{"compound": "Sn2Cd3SSe4", "space_group": "No. 44", "method": "optB86b-vdW", "remark": "doubtful: it includes the strain energy of another functional's geometry", "E_form [eV per atom]": -0.47}
{"compound": "Sc2TiAuC", "space_group": "No. 123", "system": "at p = 4 GPa", "method": "HSE", "remark": "without LO-TO splitting", "highest phonon wavenumber at q = 0 (without LO–TO splitting) [cm^-1]": 547}
{"compound": "ScInO3", "space_group": "No. 31", "method": "r²SCAN", "theoretical density [g/cm^3]": 6.219, "⟨d_NN⟩ [Å]": 2.120, "a-axis length [Å]": 3.099, "unit-cell edge length b [Å]": 5.646, "unit-cell parameter c [Å]": 12.68, "mean nearest-neighbour (NN) distance of scandium for a coordination number of 7 [Å]": 2.224}
{"compound": "B3 BeSe", "system": "under biaxial strain of +1% in the (001) plane", "method": "DSH+SOC", "calculated lowest direct bandgap [eV]": 5.679, "measured": "unstrained BeSe (zincblende, F-43m): smallest direct gap 5.5 eV (direct gap at zone centre)"}
{"compound": "YTi2Ru3", "space_group": "No. 123", "method": "HSE", "calculated bandgap energy [eV]": 0.00}
{"compound": "Mg2Cd2Hg2TeS5", "space_group": "No. 5", "system": "uniaxially strained by -3% along [010]", "method": "GGA-PBEsol", "average volume per atom [Å³ per atom]": 25.5}
{"compound": "In2NAs", "space_group": "P-4m2", "system": "-1.6% biaxial strain in the (001) plane", "method": "GGA-PBEsol", "calculated bandgap energy [eV]": 0.00}
{"compound": "CdInAlTe4", "space_group": "No. 82", "method": "mTASK", "calculated lowest direct bandgap [eV]": 2.314}
{"compound": "Sc4Cu4O4SSe3", "space_group": "No. 99", "method": "r²SCAN", "average volume per atom [Å³ per atom]": 14.5}
{"compound": "Pt4SiP", "space_group": "R-3m", "method": "GGA-PBEsol", "lowest optical phonon frequency at Γ (imaginary shown as negative) [cm^-1]": 87.64}
{"compound": "Y2Ga2Se", "space_group": "No. 166", "method": "PET-OMat-S (machine-learned potential)", "E_form [eV per atom]": -1.16}
{"compound": "CuAl7", "space_group": "No. 123", "system": "fixed AgAl7 cell", "method": "r²SCAN", "⟨d_NN⟩ [Å]": 2.800, "average of the 12 shortest interatomic distances from the Cu site [Å]": 2.804}
{"compound": "Zr3N4", "space_group": "R-3m", "method": "PET-OMat-S (machine-learned potential)", "average volume per atom [Å³ per atom]": 12.4, "measured": "Zr3N4 (I-43d): volume 10.94 Å³/atom (diffraction)"}
{"compound": "Na2AsInTe4", "space_group": "No. 10", "method": "r²SCAN", "CBM effective mass [m_e]": 0.27}
{"compound": "InGa2BP4", "space_group": "R3m", "method": "optB88-vdW", "remark": "doubtful: it includes the strain energy of another functional's geometry", "E_form [eV per atom]": -0.13}
{"compound": "ScSeF", "space_group": "No. 12", "system": "fixed InSeF cell", "method": "HSE06+D3(BJ)", "remark": "without LO-TO splitting", "highest phonon wavenumber at q = 0 (without LO–TO splitting) [cm^-1]": 423}